DFT results

- O2 Se1 Sr3 (P-3m1, No. 164): PBEsol+D3(BJ) effective mass of electrons 0.45 m₀
- ferroelectric lithium niobate, biaxial ε_∥ = +3%, (0001) plane: DFT-LDA (remark: without LO-TO splitting) highest optical phonon frequency at Γ 880 cm-1 [measured: unstrained LiNbO3 (R-3): highest zone-centre phonon = 738 cm⁻¹ (powder, Raman scattering)]
- Cu1 Sn2 Zn3 (Pmm2, No. 25): DFT-LDA volume per atom 18 Å³ per atom
- Nb1 S4 Ti1 (Pmn21, No. 31): MACE-MPA-0 (machine-learned potential) (remark: doubtful: it relaxed to a cell whose proportions differ from the given one's by over 8%) lowest optical-branch frequency at the BZ center (negative for an imaginary mode) 61.48 cm-1
- Cu1 Ni1 O4, 2D sheet, biaxially strained in plane by +3%: r²SCAN ionisation energy 8.0 eV
- MgZnO2 (Pmn21), +1.6% biaxial strain in the (001) plane, other dimensions held: HSE06@PBE theoretical energy band gap 3.4 eV [measured: Mg0.5Zn0.5O (alloy): band gap = 4.5 eV (film, metastable solid solution)]
- Rh1 Ru5 (Pmm2, No. 25), +3% [100] uniaxial strain: GGA-PBE distance from Ru to its farthest first-shell neighbor 2.804 Å, average strain perpendicular to the loading direction -0.681 %
- Cd1 Mn1 Se1 Te1 (R3m, No. 160), -1% [0001] uniaxial strain: DFT-LDA (remark: not the ground state) volume per atom 28 Å³ per atom
- HfZr3Se8 (P-3m1), +1.6% biaxial strain in the (0001) plane: PBE+D3(BJ) (remark: without LO-TO splitting) highest optical phonon frequency at Γ 248 cm-1
- B3P2As (I-4m2), +1% uniaxial strain along [100]: r²SCAN lattice constant c 13.83 Å, ρ 3.781 g/cm^3, average distance from each atom to its closest neighbor 1.990 Å, minimum distance from As to its nearest neighbors 2.044 Å, distance from As to its farthest first-shell neighbor 2.053 Å, average strain perpendicular to the loading direction -0.112 %
- C3 Ge1 Si3 Sn1 (P3m1, No. 156), biaxial ε_∥ = +1.5%, (0001) plane: GGA-PBEsol (remark: doubtful) energy relative to the unstrained structure 4.908 meV/atom
- tungsten sulfoselenide (P-6m2, No. 187): DFT-LDA effective mass of electrons 0.56 m₀
- As1 Bi1 Lu2 (R-3m, No. 166): GGA-PBEsol ρ 10.41 g/cm^3, average distance from each atom to its closest neighbor 2.888 Å, cell parameter a 4.118 Å, lattice constant c 20.65 Å, average As-site bond length (6 nearest neighbors) 2.837 Å
- S1 Se3 Sn4 (P4/mmm, No. 123): GGA-PBEsol formation energy per atom -0.4 eV/atom
- Au3 Cd1 Sn1 (P3m1, No. 156), [11-20], [0001] shear strain component = +2.4%: DFT-LDA near-Fermi-level density of states (DOS, window half-width ≈ 0.2 eV) 0.262 states/eV per atom, energy relative to the unstrained structure 1.185 meV/atom, shear stress σ_s 0.794 GPa
- C2 Nb1 Si1 (P3m1, No. 156): WC (remark: doubtful: it includes the strain energy of another functional's geometry) formation energy per atom 0.0 eV/atom
- magnesium metastannate (R32, No. 155): HSE06+D3(BJ) theoretical min. direct gap 4.074 eV
- O9 Pb2 Sn1 Ti3 (P4/mmm, No. 123), under 2 GPa pressure: r²SCAN theoretical min. direct gap 1.623 eV
- cassiterite (tin dioxide), biaxial ε_∥ = +1.2%, (110) plane: GGA-PBE volume per atom 13 Å³ per atom [measured: unstrained SnO2 (P42/mnm): volume = 11.92 Å³/atom (diffraction)]
- orthorhombic BTO, biaxial ε_∥ = +1.2%, (100) plane: GGA-PBE volume per atom 14 Å³ per atom [measured: unstrained BaTiO3 (Amm2): volume = 12.87 Å³/atom (diffraction)]
- Mn2 Sb2 Tl1 (Iba2, No. 45): GGA-PBE maximum local spin moment 3.520 μB
- In1 N4 Sc2 Y1 (I-4m2, No. 119), biaxial ε_∥ = -1%, (001) plane: GGA-PBE volume per atom 13 Å³ per atom
- Co1 Fe7 (Cmmm, No. 65): MEAM (force field) compression modulus 181 GPa
- As2 Ge1 Na1 Rb1 (Ima2, No. 46): GGA-PBE formation energy per atom -0.3 eV/atom